Crystal, Symmetry, System, measured, Theory, Remark, Result
ScPt2Ag, I4/mmm, "Li substituting for Ag, 1 in 8", -, r2SCAN meta-GGA, -, lattice constant a 4.126 Å; lattice constant c 7.691 Å; mean distance from the doped site to its 12 nearest neighbours 2.813 Å; change in volume per atom -0.659 %
tetragonal Rh3CoGa4, P4/mmm, -, -, r2SCAN meta-GGA, -, volume 13.1 Å³/atom
tetragonal GdTl9Te6, I4/m, -, -, HSEsol, doubtful, computed widest gap near the Fermi level 0.538 eV; computed gap between filled and empty levels 0.538 eV
hexagonal Sc4C2SbTe, P-6m2, "neutral Te on the Sc site (Te_Sc) (site 1 of 2), 32 atoms per supercell, pure elements as reference", -, r2SCAN meta-GGA, -, formation energy 4.57 eV
Fe2CoNi3, P-3m1, "(11-20) surface, 3.7 Å film", -, r2SCAN meta-GGA, -, surface energy 2.37 J/m2
monoclinic Y4SiSeS2, P2/m, "neutral vacant S site (Va_S) (site 1 of 2), 32 atoms per supercell, pure elements as reference", -, rev-vdW-DF2, doubtful: it includes the strain energy of another functional's geometry, formation energy 4.94 eV
trigonal Ta2Sn3SSe9, P3m1, "neutral vacant Se site (Va_Se) (site 2 of 9), 45 atoms per supercell, pure elements as reference", -, PET-MAD-S 1.6 (machine-learned potential), doubtful: it includes the strain energy of another functional's geometry, formation energy 2.49 eV
monoclinic HfZr3Ni6, Cm, -, -, DFT-LDA, -, computed band gap 0.00 eV
monoclinic W4Te3S5, Pm, -, -, DFT-LDA, doubtful: it includes the strain energy of another functional's geometry, energy of mixing from WTe2 and WS2 in the Pmn21 structure -17.05 meV/atom
monoclinic CsHf2Br9, P2/c, "Te at the Br position (Te_Br) (site 2 of 5), sublattice concentration 1/36", -, DFT (PBEsol), -, substitution energy 2.80 eV
orthorhombic TlNiO3(100) surface, Pnma, slab thickness = 10.6 Å, -, DFT (PBEsol), -, magnetic moment 0.05 μB/atom
Sn3GeO8, Cm, -, -, HSE06 hybrid DFT, -, computed widest gap near the Fermi level 3.817 eV; computed gap between filled and empty levels 3.817 eV
Ni2TlSe2, I4/mmm, "neutral Se-on-Ni antisite, 25-atom cell", -, DFT-LDA, -, density of states within about 0.4 eV of the Fermi level 0.772 states/eV per atom
tetragonal Nb2MoNi, P4/mmm, -, -, r2SCAN+SOC, -, density of states within about 0.4 eV of the Fermi level 0.907 states/eV per atom
monoclinic Fe2Co5Ni5, C2/m, "neutral H in an interstitial position (H_i), 36-atom simulation cell", -, r2SCAN meta-GGA, -, largest shift of a host atom 0.058 Å
monoclinic Ti5In2, C2/m, "Ga at the In position (Ga_In), sublattice concentration 1/8", -, DFT-LDA, doubtful: it includes the strain energy of another functional's geometry, substitution energy -0.60 eV
trigonal BaScP2O8, P-3m1, "neutral vacant P site (Va_P), 36 atoms per supercell, pure elements as reference", -, r2SCAN meta-GGA, -, formation energy 14.83 eV
trigonal HfZrCN, P3m1, -, -, r2SCAN meta-GGA, -, density of states within about 0.4 eV of the Fermi level 0.220 states/eV per atom
orthorhombic La2WN4, Fddd, -, -, r2SCAN meta-GGA, -, hole mass (harmonic mean over directions) 1.335 m_e
Rh2BiTe3, P-3, -, -, r2SCAN meta-GGA, -, computed gap between filled and empty levels 0.000 eV
hexagonal YInO3, P63cm, "Nb at the In position (Nb_In), sublattice concentration 1/6", "undoped YInO3 (P63cm): band gap = 3.8 eV (powder, diffuse reflectance edge)", DFT-LDA, -, computed widest gap near the Fermi level 1.597 eV; computed gap between filled and empty levels 0.505 eV
IrCo2Ni, -, "(11-20)-oriented film, roughly 8 Å in thickness, outermost Co sites occupied by Pt", -, TM, -, magnetic moment 0.93 μB/atom
Sc8As4S3, C2/m, "neutral Sc vacancy (next to 2 As and 3 S), 30-atom cell, from the pure elements", -, HSE06 hybrid DFT, doubtful: it includes the strain energy of another functional's geometry, formation energy 2.00 eV
trigonal Ti5Ni7(10-10) surface, P-3m1, slab thickness = 4.1 Å, -, HISS, -, work function 4.12 eV
LaScNi2Ga2, P-3m1, -, -, r2SCAN meta-GGA, -, computed band gap 0.00 eV
YAgSSe, P21, -, -, r2SCAN meta-GGA, -, volume 23.2 Å³/atom
monoclinic Bi2YInO6, Pc, -, -, r2SCAN-L, -, onset of strong absorption (10 per μm) 3.499 eV; reflectance at 589 nm 18.50 %; refractive index at 589 nm 2.510; extinction coefficient at 589 nm 0.000; refractive index at 193 nm 2.052; extinction coefficient at 193 nm 1.538
monoclinic K2Na3AuO4, C2/m, -, -, r2SCAN meta-GGA, -, computed widest gap near the Fermi level 2.223 eV; computed gap between filled and empty levels 2.223 eV
Hg3STe2, Cmc21, "(100) surface, 6.7 Å film", -, HSE06 hybrid DFT, -, electron affinity 4.00 eV
monoclinic Si2S3Se, Cm, "As at the S position (As_S) (site 2 of 3), sublattice concentration 1/24", -, r2SCAN+D3(BJ), -, substitution energy 2.20 eV
tetragonal NiAg2Cu4, I4mm, "neutral Cu on the Ni site (Cu_Ni), 35-atom simulation cell", -, r2SCAN meta-GGA, -, mean outward shift of the defect site's first shell of neighbours 0.015 Å; largest shift of a host atom 0.019 Å
HfTaS2Se2, C2/m, -, -, r2SCAN+D3(BJ), -, mean spacing of the layers 6.149 Å